Calculated properties

CrNbO4 in Pmn21 by PET-OMat-S (machine-learned potential) (remark: without LO-TO splitting) => highest Γ-point phonon frequency 762 1/cm
ordered AlAs0.5P0.5 in P3m1, +3% equibiaxial strain in (10-10) by PBE+D3 (remark: without LO-TO splitting) => highest Γ-point phonon frequency 398 1/cm
Sc2AlGa3N6 in Cm by DFT-PBE (remark: without LO-TO splitting) => highest Γ-point phonon frequency 671 1/cm
KSbO2 in R-3m by SevenNet-0 (machine-learned potential) (remark: without LO-TO splitting) => highest Γ-point phonon frequency 385 1/cm
Ta2MoZn in Fm-3m by DFT (LDA) (remark: without LO-TO splitting) => highest Γ-point phonon frequency 207 1/cm
rutile hafnium oxide by DFT-PBE (remark: doubtful; without LO-TO splitting) => highest Γ-point phonon frequency 778 1/cm; vs lab value: HfO2 (monoclinic, P21/c): highest zone-centre phonon = 774 cm⁻¹ (highest Raman-active mode, Raman spectroscopy)
ordered ZnS0.5Se0.5 in P-4m2 by PET-MAD-S 1.6 (machine-learned potential) (remark: without LO-TO splitting) => highest Γ-point phonon frequency 283 1/cm
wurtzite gallium arsenide, +1% equibiaxial strain in (10-10) by GFN1-xTB (tight binding) (remark: without LO-TO splitting) => highest Γ-point phonon frequency 214 1/cm; vs lab value: GaAs (P63mc): highest zone-centre phonon = 267 cm⁻¹ (nanostructure, Raman scattering at room temperature)
ZrSi3C2Ge2 in Pm by SevenNet-l3i5 (machine-learned potential) (remark: without LO-TO splitting) => highest Γ-point phonon frequency 815 1/cm
Li2Sn2O5 in Ccc2 by SevenNet-l3i5 (machine-learned potential) (remark: without LO-TO splitting) => highest Γ-point phonon frequency 802 1/cm
NiAl7 in I4/mmm, +3.6% biaxial strain in the (001) plane, other dimensions held by PET-OMAD-S (machine-learned potential) (remark: without LO-TO splitting) => highest Γ-point phonon frequency 326 1/cm
InB4AsSb4 in R3m by MACE-MPA-0 (machine-learned potential) (remark: without LO-TO splitting) => highest Γ-point phonon frequency 489 1/cm
CsCl-type CaTl, shear strain of +2.25% between the [001] and [110] directions by DFT-r2SCAN (remark: without LO-TO splitting) => highest Γ-point phonon frequency 138 1/cm
tetragonal YOCl in P4/nmm, +3.38% shear strain between [001] and [100] by DFT (LDA) (remark: without LO-TO splitting) => highest Γ-point phonon frequency 537 1/cm
wurtzite boron phosphide, 7.5 GPa by DFT-PBEsol (remark: without LO-TO splitting) => highest Γ-point phonon frequency 841 1/cm; vs lab value: BP (zinc blende, F-43m) at ambient pressure: highest zone-centre phonon = 794 cm⁻¹ (300 K, Raman scattering)
Zn2SnGeO6 in R3 by DFT-PBE (remark: without LO-TO splitting) => highest Γ-point phonon frequency 662 1/cm
CdZnAl4O8 in F-43m by MACE-MPA-0+D3(BJ) (machine-learned potential) (remark: without LO-TO splitting) => highest Γ-point phonon frequency 809 1/cm
TaWMo2S8 in P-6m2 by GFN1-xTB (tight binding) (remark: without LO-TO splitting) => highest Γ-point phonon frequency 441 1/cm
HfSnS2Se2 in P3m1, at 4 GPa by PBE+D3(BJ) (remark: without LO-TO splitting) => highest Γ-point phonon frequency 344 1/cm
WNb in Pm-3m by PET-OMat-S (machine-learned potential) (remark: without LO-TO splitting) => highest Γ-point phonon frequency 229 1/cm
Sr2PdO3 in Immm, -0.75% equibiaxial strain in (100) by MACE-MPA-0 (machine-learned potential) (remark: without LO-TO splitting) => highest Γ-point phonon frequency 550 1/cm
ordered AlP0.75As0.25 in Amm2 by PET-OMAD-S (machine-learned potential) (remark: without LO-TO splitting) => highest Γ-point phonon frequency 423 1/cm
3R-CaSi2 in R-3m by DFT-PBE (remark: without LO-TO splitting) => highest Γ-point phonon frequency 415 1/cm; vs lab value: CaSi2 (layered Zintl phase, R-3m): highest zone-centre phonon = 415 cm⁻¹ (powder, Raman spectroscopy)
ordered Hg0.25Zn0.75Se in P3m1 by PET-OMAD-S (machine-learned potential) (remark: without LO-TO splitting) => highest Γ-point phonon frequency 231 1/cm